Calculated properties

At the HSE06+D3 level, LaH2Br [#166] (6 GPa) shows a calculated electronic band gap of 3.25 eV.
According to DFT-HSE06, AlBAs2 [#115] ((001) in-plane biaxial strain of +1%) has a calculated electronic band gap of 1.42 eV.
According to r2SCANh, RbKPdBr4 [#47] has a calculated electronic band gap of 2.32 eV.
According to DFT-HSE06, La2InSn [#123] has a calculated electronic band gap of 0.00 eV.
According to DFT-PBEsol, Li3Ru [#194] has a calculated electronic band gap of 0.00 eV.
At the r2SCAN+SOC level, Ti3RuCN [#44] shows a calculated electronic band gap of 0.00 eV.
According to DD-r2SCANH, Cs2AuCl [Cmcm] (-1.2% biaxial strain in the (001) plane) has a calculated electronic band gap of 1.97 eV.
According to HISS, Pd4InGaAl4 [#12] (6 GPa) has a calculated electronic band gap of 0.00 eV.
According to vdW-DF3-opt2, V3Te2 [#139] has a calculated electronic band gap of 0.00 eV.
At the DFT-HSE06 level, Ge2As2S2Te3 [#160] shows a calculated electronic band gap of 0.38 eV.
According to HISS, NiAs-type NbS ((10-10) in-plane biaxial strain of -3%) has a calculated electronic band gap of 0.00 eV.
At the PBEsol+DMFT level, MgY2Rh2 [Immm] shows a calculated electronic band gap of 0.00 eV.
According to vdW-DF, SnS [#36] (4 GPa) has a calculated electronic band gap of 0.64 eV. When SnS (alpha-SnS, orthorhombic Pnma) at ambient pressure is measured, the band gap is 1.05 eV.
At the sX-LDA level, WC-type MoC ((10-10) in-plane biaxial strain of +3%) shows a calculated electronic band gap of 0.00 eV. Experimentally, unstrained MoC (NaCl type, Fm-3m) has a band gap of 0 eV (a metal, no gap).
At the AM05 level, TiRu2RhAl2 [#65] shows a calculated electronic band gap of 0.00 eV.
According to DFT-r2SCAN, CdHgZn2Se4 [#156] (4 GPa) has a calculated electronic band gap of 0.71 eV.
According to rVV10, GeNb3C3Sn [#25] ((001) in-plane biaxial strain of +1.5%) has a calculated electronic band gap of 0.00 eV.
At the WC level, WPdPt [#63] ((100) in-plane biaxial strain of +3.6%) shows a calculated electronic band gap of 0.00 eV.
At the DFT-r2SCAN level, Ir5RhSi4 [#12] shows a calculated electronic band gap of 0.00 eV.
According to r2SCAN-L, Ba2CaScSb2 [P-4m2] has a calculated electronic band gap of 0.00 eV.
According to DD-r2SCANH, ZnN6 [#14] has a calculated electronic band gap of 6.61 eV.
According to DFT-HSE06, 2H-MoTe2 ([1-100] axis strained uniaxially by -0.5%) has a calculated electronic band gap of 1.20 eV. Experimentally, unstrained MoTe2 (2H, P63/mmc) has a band gap of 1.0 eV.
At the DD-PBE0+SOC level, Rb2LiAlF6 [#164] ((11-20) in-plane biaxial strain of -3%) shows a calculated electronic band gap of 13.32 eV.
According to r2SCAN0, B2AsP [#160] (periodic 4/4 multilayer) has a calculated electronic band gap of 2.41 eV.
At the GW (G0W0@HSE06) level, AlGa2P2Sb [#8] ((100) in-plane biaxial strain of -1%) shows a calculated electronic band gap of 1.59 eV.
At the TASK level, BiSbSTeSe [#8] shows a calculated electronic band gap of 0.77 eV.
According to vdW-DF-C09, Cs2SnBrCl3I2 [#42] has a calculated electronic band gap of 0.44 eV.
At the DFT-r2SCAN level, TaPdNi2Ge2 [P4mm] shows a calculated electronic band gap of 0.00 eV.
At the HSE12s level, SrMg2Ag3 [P6/mmm] shows a calculated electronic band gap of 0.00 eV.
According to M06, YPdAs [#216] has a calculated electronic band gap of 1.45 eV.
At the HISS level, BaSrMg [#216] (using the BaSrIn cell parameters) shows a calculated electronic band gap of 0.00 eV.
At the HSE12+SOC level, BaScCu2Ge2 [#164] (using the BaYCu2Ge2 cell parameters) shows a calculated electronic band gap of 0.00 eV.